Simulation summary

compound; space group; system; experiment; theory; remark; result
B3SbP2; #9; -; -; MACE-MPA-0+D3(BJ) (machine-learned potential); -; V/N 13.4 Å³ per atom
SnO2; #180; -; -; r2SCAN; doubtful; hole conductivity effective mass (directional harmonic mean) 6.444 m₀
alpha-Ta; -; at 10 GPa; Ta (Im-3m) at ambient pressure: band gap = 0 eV (a metal, no gap); AM05; -; calculated energy gap 0.00 eV
HfZrTiN3; P-6m2; -; -; PBE; -; density of states within about 0.4 eV of the Fermi energy 0.304 states/eV per atom
GaIn2As3; #156; -; -; LDA; doubtful: it includes the strain energy of another functional's geometry; enthalpy of formation -0.22 eV per atom
TiMg2GeO6; #146; -; -; PBEsol0; -; calculated energy gap 5.74 eV
BN; #42; -1.2% biaxial strain parallel to (010); BN (hexagonal (layered), P63/mmc): smallest direct gap = 6.42 eV (film, 300 K, photocurrent excitation spectroscopy); GW (G₀W₀@PBE); -; calculated direct band gap 6.344 eV
InSb-I; -; uniaxial strain ε = +1.6% along [111]; -; LDA; -; "E(ε) − E(0) 1.900 meV/atom; tension-positive uniaxial stress 1.139 GPa"
Re3WO12; #25; uniaxial strain ε = +0.8% along [100]; -; rVV10; -; "E(ε) − E(0) 0.669 meV/atom; tension-positive uniaxial stress 1.843 GPa"
GeSi2; #12; -; -; PBE; -; "unit-cell edge length a 14.61 angstrom; length of lattice vector b 3.921 angstrom; lattice constant c 9.376 angstrom; ρ 3.313 g/cm^3; mean nearest-neighbour (NN) spacing 2.387 angstrom; angle between the a and c axes of the conventional cell 106.0 °"
Al4Ni3; #12; uniaxial strain ε = -2.4% along [100]; -; EAM (force field); -; V/N 13.8 Å³ per atom
α-MoHg2O4; -; -; -; r2SCAN+rVV10; -; calculated energy gap 1.84 eV
ordered W0.5Mo0.5N; #25; +1.5% biaxial strain parallel to (010); -; r2SCAN; -; "density of states at the Fermi level 0.545 states/eV per atom; mean Fermi velocity ⟨vF⟩ 5.181 10⁵ m/s"
AlIn2PAs2; #8; at 8 GPa; -; GW (G₀W₀@PBEsol); -; calculated energy gap 1.76 eV
WSSe; #164; uniaxial strain ε = -1.5% along [11-20]; WSSe (Janus 2H-type monolayer, P3m1): highest zone-centre phonon = 423 cm⁻¹ (monolayer, 10 K, Raman); GFN1-xTB (tight binding); without LO-TO splitting; ω_max(Γ) 429 cm⁻¹
Na2SiO3; #36; +2% biaxial strain parallel to (010); "Na2SiO3 (Cmc21): a = 10.43, b = 6.02, c = 4.81 Å (diffraction, on the paper's own axes); unstrained Na2SiO3 (orthorhombic, Cmc21): density = 2.61 g/cm³ (293 K)"; PBEsol; -; "unit-cell edge length a 10.76 angstrom; length of lattice vector b 5.998 angstrom; lattice constant c 4.916 angstrom; ρ 2.556 g/cm^3; mean nearest-neighbour (NN) spacing 1.855 angstrom; minimum distance from O to its nearest neighbors 1.615 angstrom"
Co3PtPd2O6; #12; -; -; PBE; -; density of states within about 0.4 eV of the Fermi energy 0.316 states/eV per atom
In7P4As3; #8; -1.2% biaxial strain parallel to (001); -; PET-MAD-S 1.6 (machine-learned potential); -; "E(ε) − E(0) 2.946 meV/atom; mean in-plane stress (negative in compression) -1.452 GPa"
Ga2NP; #115; -; -; PET-OMat-S (machine-learned potential); -; compression modulus 106 GPa
AlGa2LuSe6; #146; -; -; r2SCAN; -; "ρ 5.914 g/cm^3; mean nearest-neighbour (NN) spacing 2.524 angstrom; unit-cell edge length a 6.628 angstrom; lattice constant c 18.05 angstrom; mean distance between the selenium site and the 4 closest atoms 2.667 angstrom"
B2 FeCo; #221; uniaxial strain ε = +2% along [111]; unstrained FeCo (phase not stated): band gap = 0 eV (metallic, no gap); r2SCAN; -; calculated energy gap 0.00 eV
ZnCaPI; #160; -; -; r2SCAN; -; conduction-band effective mass 0.48 m₀
Zn2Ca; #74; -; -; PBEsol+D3; -; density of states within about 0.2 eV of the Fermi energy 0.522 states/eV per atom
GaAuLi2; #216; -; -; PBEsol; -; "elastic stiffness constant C44 59.59 GPa; polycrystalline Poisson's ratio ν (Hill average) 0.302"
InAg; #187; uniaxial strain ε = +1% along [11-20]; -; LDA; -; calculated energy gap 0.00 eV
Ag4MgSb2; #166; -; -; PBE; -; calculated energy gap 0.00 eV
TiMo2SnS8; C2/m; -; -; PET-OMat-S (machine-learned potential); -; enthalpy of formation -0.66 eV per atom
Al3PAsSb; Cm; +4.5% biaxial strain in the (001) plane, other dimensions held; -; PBE0; -; calculated direct band gap 2.419 eV
Ni2K6O5; #12; -; -; PBE+U; -; enthalpy of formation -1.29 eV per atom
NbFeBa2O6; #123; +1% biaxial strain parallel to (001); -; PBEsol; -; strain along the (001) plane normal -1.038 %
Co2BaAs2; #139; +3% biaxial strain parallel to (001); -; MACE-MPA-0 (machine-learned potential); -; V/N 20.4 Å³ per atom
ordered In0.25Ga0.75Se; #156; -; -; PBE+D3(BJ); -; lowest q = 0 optical phonon frequency ν_opt (minus sign if imaginary) 20.49 cm⁻¹